DFT results

| crystal | space group | experiment | method | remark | result |
|---|---|---|---|---|---|
| Na2AgBi | Cmcm | - | r²SCAN+rVV10 | without LO-TO splitting | highest zone-center phonon frequency 188 cm-1 |
| Na2Hg2SnSb | P-6m2 | - | DFT-r2SCAN | - | formation energy -0.22 eV/atom |
| Na2BaSnS4 | I-42d | - | DFT-r2SCAN | - | highest vibration at Γ, without the longitudinal shift 363 cm⁻¹; frequency of the strongest infrared line 343 cm⁻¹; share of the strongest infrared line in the strength of all 33 %; strength of the strongest infrared line 788 km/mol per formula unit; strength per volume of all the infrared lines 11.77 km/mol per Å³ |
| Ba2HfSe2S2 | I4/mmm | - | r²SCAN+rVV10 | - | formation energy -2.22 eV/atom |
| Ti3Sr2Ba2GeO12 | No. 224 | - | DFT-PBEsol | - | net magnetic moment 0.00 μB/atom |
| YIrP | Pnma | - | DFT-r2SCAN | - | formation energy -1.23 eV/atom |
| Cu2SrTe2 | No. 62 | - | DFT-r2SCAN | - | theoretical band gap 1.06 eV |
| LuK2SbSe4 | No. 10 | - | r²SCAN+rVV10 | - | formation energy -1.39 eV/atom |
| MoO3·H2O | No. 9 | - | derived from perturbation theory for the dielectric response (r²SCAN) | - | largest principal refractive index 2.17; largest principal Born charge of Mo 8.34 e |
| Li2Mg3As3 | I-4m2 | - | DFT-r2SCAN | - | density 2.99 g/cm³; energy above competing phases 141 meV/atom; cohesive energy 2.81 eV/atom; states at Fermi level 0.49 per eV per atom |
| Ir3MgSi7 | No. 167 | volume = 14.82 Å³/atom (294 K, diffraction) | DFT-r2SCAN | - | volume 14.8 Å³/atom |
| K4Li3Be3BF16 | No. 143 | - | r²SCAN, of the electrons alone, at long wavelengths | - | birefringence 0.004; refractive index 1.335 |
| AlGaSr | No. 194 | - | r²SCAN, from the optical spectrum | - | plasma energy of the free electrons 3.48 eV |
| Rh2CaP2 | No. 139 | - | DFT-r2SCAN | - | formation energy -1.06 eV/atom |
| PtBa2H6 | No. 225 | - | DFT-r2SCAN | - | logarithmic mean energy of the phonons that couple in r2SCAN 16.3 meV; London penetration depth without defects in r2SCAN 142 nm; coherence length without defects in r2SCAN 1351 nm; product of λ and the phonons' mean square energy in r2SCAN 3062 meV² |
| MgZnSi2O6 | C2/c | - | DFT-r2SCAN | - | volume 10.9 Å³/atom |
| InK2Br3 | No. 63 | - | vdW-DF-cx | - | theoretical band gap 1.59 eV |
| Na3PSeS3 | No. 160 | - | a learned potential, harmonic, on a structure that the potential relaxed and DFT didn't | - | lowest optical phonon at Γ (negative if imaginary) by a learned potential 73 cm⁻¹; highest phonon at Γ without the LO shift by a learned potential 554 cm⁻¹; lowest phonon among the waves that double the cell (negative if imaginary) by a learned potential -54 cm⁻¹; most imaginary phonon (negative, or 0 if there is none) by a learned potential -54 cm⁻¹; top of the phonon spectrum by a learned potential 585 cm⁻¹ |
| double perovskite LiSr2ReO6 | Fm-3m | - | DFT-r2SCAN | - | theoretical band gap 2.13 eV |
| BiGeI | No. 166 | - | rev-vdW-DF2 | - | volume 35.8 Å³/atom |
| Zn3SrO4 | No. 186 | - | DFT-r2SCAN | - | volume 13.7 Å³/atom |
| MgTl2S2 | No. 164 | - | DFT-r2SCAN | - | hole mass in the heaviest direction 2.06 mₑ; holes' distance to the next band at their edge 0.84 eV; electrons' least distance to the next band, among the states near their edge 1.28 eV; holes' least distance to the next band, among the states near their edge 0.74 eV; distance from the electrons' edge to the other spin's 0.00 eV; distance from the holes' edge to the other spin's 0.00 eV |
| KNaCl2 | I41/amd | - | r²SCAN+rVV10 | - | net magnetic moment 0.00 μB/atom |
| CsICl | No. 139 | - | r²SCAN+rVV10 | - | theoretical least direct gap 2.46 eV |